V$_7$Ru (Im$\bar{3}$m) by DFT (PBEsol) -> lattice constant a 5.908 angstrom, volumetric mass density 7.369 g/cm³, mean NN distance 2.558 angstrom
barium magnesium tungstate (Ba$_2$MgWO$_6$) (P4/mmm), P4/mmm chemical order, 67% hetero-pairs by PET-OMAD-S (machine-learned potential) -> cell volume per atom 13.4 Å3/atom [expt.: Ba2MgWO6 (Fm-3m): volume = 13.35 Å³/atom (diffraction)]
ReAg3Sc3Se8 (R-3m, #166) by DFT (PBEsol) -> magnetization M 0.19 Bohr magnetons per atom
Ta$_3$Fe (Pm$\bar{3}$n) by DFT (r2SCAN) -> density of states within about 0.2 eV of the Fermi energy 0.696 states/eV per atom, isotropic shear modulus μ (Hill approximation) 95.58 GPa, VRH Young's modulus 251.6 GPa, stiffness matrix element C11 445.8 GPa, stiffness matrix element C12 119.5 GPa, stiffness matrix element C44 65.80 GPa
CaYCu4 (F-43m) by PET-MAD-S 1.6 (machine-learned potential) (remark: without LO-TO splitting) -> highest optical phonon frequency at Γ 207 1/cm
C$_6$H$_4$ClN$_3$ (Fdd2) by TASK -> computed minimum direct band gap 3.555 eV
BaLaPt (P4/nmm) by PET-MAD-S 1.6 (machine-learned potential) -> cell volume per atom 34.0 Å3/atom
TlAsP2S6 (P21), on the lattice of TlSbP2S6 by M05 -> computed energy gap 3.77 eV
Cu$_4$ZnCdSi$_2$S$_4$Se$_4$ (P1), uniaxial strain ε = +1% along [010] by DFT (r2SCAN) -> directionally averaged hole effective mass (harmonic mean) 0.482 m₀, strain energy per atom 0.480 meV atom⁻¹, uniaxial stress (tension positive) 0.852 GPa
Al$_4$GaNP$_4$ (Imm2), uniaxial strain ε = -2% along [001] by HSE06@PBE -> computed minimum direct band gap 1.447 eV
ordered Ba$_{0.25}$Sr$_{0.75}$O (Pm$\bar{3}$m) by hybrid DFT (HSE06) -> formation energy from the elements -2.67 eV per atom
ordered Hf$_{0.75}$Zr$_{0.25}$Ru (C2/m) by BLYP -> computed energy gap 0.00 eV
CdIn$_4$P$_4$S (R3m) by PET-OMat-S (machine-learned potential) -> stiffness matrix element C44 24.37 GPa, ν (Hill average) 0.290, longitudinal wave speed c$_L$ in a polycrystal 4.540 km/s, transverse elastic wave velocity in the polycrystal 2.469 km/s, Debye temperature from elastic constants 275.3 K
CrMoCN (P3m1), (0001) biaxial strain, ε = -1% by DFT (PBEsol) -> cell volume per atom 8.9 Å3/atom
VNiSb (P6$_3$/mmc) by DFT (PBEsol) -> bulk elastic modulus 165 GPa
C$_4$H$_4$N$_8$ (P2$_1$/c), P = 1 GPa by DD-RSH-CAM -> computed energy gap 4.94 eV